LaYZnAl (F-43m, no. 216), neutral Al_{Y}, cell size N_atoms = 32
functional: DFT (PBEsol)
average DOS within approximately ±0.4 eV of the Fermi level: 0.759 states/eV per atom

Sc10As3Se3 (P-62m, no. 189)
functional: hybrid DFT (HSE06)
average DOS within approximately ±0.4 eV of the Fermi level: 0.521 states/eV per atom

CsRb2Ag3As2 (R-3m)
functional: DSH
calculated energy gap: 2.27 eV

ordered In0.5Al0.5As0.625Sb0.375 (Cm, no. 8), P_{As} (site 3 of 5), 1-in-10 replacement
functional: r2SCAN+rVV10
remark: doubtful: it includes the strain energy of another functional's geometry
substitution energy E_sub: -0.02 eV

MgLaCd (Cmcm, no. 63)
functional: DFT (LDA)
remark: doubtful: it includes the strain energy of another functional's geometry
enthalpy of formation: -0.23 eV atom⁻¹

Li2BaAsP (Fmm2, no. 42)
functional: DFT (LDA)
cell volume per atom: 19.7 Å³ per atom

TaW3Mo8(001) surface (Immm, no. 71), d_slab = 14.2 Å
functional: DFT (PBEsol)
WF: 4.00 eV

LaCoSb2(100) surface (P4/nmm, no. 129), d_slab = 6.5 Å
functional: WC
remark: doubtful: it includes the strain energy of another functional's geometry
E_surf: 1.07 J/m²

Ba2CaRuO6 (I4/m, no. 87)
functional: HISS
remark: not the ground state
largest local spin magnetic moment μ_spin: 1.266 μB

CsY2F7 (Cmmm, no. 65), Cl_{F} (site 2 of 3), 1-in-21 replacement
functional: hybrid DFT (HSE06)
calculated width of the largest electronic gap close to EF: 8.028 eV
calculated HOMO-LUMO energy gap ΔEHL: 8.028 eV

MgCu2 (P63/mmc, no. 194), Ag_{Mg}, 1-in-12 replacement
functional: hybrid DFT (HSE06)
substitution energy E_sub: 0.38 eV

stishovite (SiO2) (P42/mnm)
functional: HSEsol
calculated energy gap: 7.73 eV
experiment: optical gap = 8.75 eV (single crystal, 290 K, optical absorption threshold)